Calculated properties

Within PBE+D3(BJ), the rocksalt silver bromide(001) surface (film thickness 5.8 Å) is found to have an ionization potential of 5.68 eV. As measured, AgBr (Fm-3m) has an ionisation energy of 6 eV (photoemission threshold).
Within PBE+D3(BJ), an ultrathin sheet of BiSbSeTe₂ [C2/m] (1 monolayer) is found to have a formation energy of -0.16 eV/atom.
LiCuAl₁₀O₁₆ [P2/m] was studied in PBEsol, where its computed band gap equals 0.54 eV.
Within MACE-MPA-0 (machine-learned potential), Cu_Ni[0] in NiCuSi [F4̄3m] (24-site supercell, all Δμ = 0 relative to the elemental phases) is found to have a formation energy of 0.63 eV.
Within MACE-MPA-0 (machine-learned potential), the MgCd₄Se₅(100) surface [I4̄m2] (film thickness 4.3 Å) is found to have a surface energy of 0.24 J/m2.
NaLiGa₂Te₄ [I4̄] was studied in PBEsol, where its volume equals 31.7 Å³/atom.
the marcasite-type ruthenium diphosphide(110) surface (film thickness 7.7 Å) was studied in PBEsol, where its surface energy equals 2.01 J/m2.
Within rSCAN, the Al₃As₂Sb(100) surface [Imm2] (film thickness 8.3 Å) is found to have an electron affinity of 4.23 eV.
the hcp copper(0001) surface (film thickness 6.2 Å) was studied in PBE, where its work function equals 4.70 eV. Experimentally, Cu (phase not stated) has a work function of 4.65 eV (clean surface in vacuum).
Within PET-OMAD-S (machine-learned potential), Pb_In in TlIn [R3̄m] (sublattice concentration 1/16) is found to have a substitution energy of -0.04 eV.
Within HSE06, Ta_W in a sheet of WMoS₃Te (Ta doping level: 25%) (remark: doubtful) is found to have a work function of 6.05 eV.
Ta substituting for Ti (site 2 of 2) in WTi3C4 [R-3m] (1 in 12) was studied in PBE, where its density of states within about 0.4 eV of the Fermi level equals 0.306 states/eV per atom.
A neutral As vacancy (next to 1 Ga and 3 In) in InGa5As2Sb4 [P3m1] (36-atom cell, from the pure elements) was studied in PET-OMat-S (machine-learned potential), where its formation energy equals 2.17 eV.
the Na₂Au(101) surface [I4/mcm] (film thickness 10.9 Å) was studied in vdW-DF-cx (remark: doubtful: it includes the strain energy of another functional's geometry), where its surface energy equals 0.56 J/m2.
the PtSTe(112̄0) surface [P3m1] (film thickness 3.8 Å) was studied in LDA, where its computed smallest direct gap equals 0.990 eV.
Within LDA, In2AlNSb2 [P3m1] is found to have a density of states within about 0.4 eV of the Fermi level of 0.235 states/eV per atom.
the NbWSi₄(100) surface [C2/m] (film thickness 16.1 Å) was studied in PBEsol, where its density of states within about 0.2 eV of the Fermi level equals 0.451 states/eV per atom.
Within PBEsol, the (10-10) surface of Ga5AlN6 [P31m] (9.5 Å film) is found to have an electron affinity of 3.93 eV.
Bi_Ni in MnNiF₄ [Cmmm] (sublattice concentration 1/4) was studied in LDA, where its net spin moment of the cell equals 15 μB and its largest spin moment on one atom equals 4.539 μB.
Within HSE06@PBE, CsCl-type cesium bromide is found to have a computed band gap of 5.75 eV. In experiments on it, the band gap is 7.3 eV.
Within r²SCAN+D3(BJ), Sb_S (site 2 of 3) in TaWS₃Se [P3m1] (sublattice concentration 1/12) is found to have a lattice constant a of 3.302 Å, a mean distance from the doped site to its 3 nearest neighbours of 2.753 Å and a change in volume per atom of 1.580 %.
Within SCAN, Vac_In[0] (next to 2 As and 2 P) in In₆PAs₄Sb [Pm] (24-site supercell, all Δμ = 0 relative to the elemental phases) (remark: doubtful: it includes the strain energy of another functional's geometry) is found to have a formation energy of 3.84 eV.
Within SevenNet-l3i5+D3(BJ) (machine-learned potential), Rh2O3(II)-type alumina is found to have a volume of 8.4 Å³/atom. Measurements on Al2O3 (R-3c) find a volume of 8.50 Å³/atom (diffraction).
Within MACE-MPA-0 (machine-learned potential), TiCoNiAl [P4mm] is found to have an elastic constant C44 of 91.16 GPa and a Poisson's ratio (Hill average) of 0.330.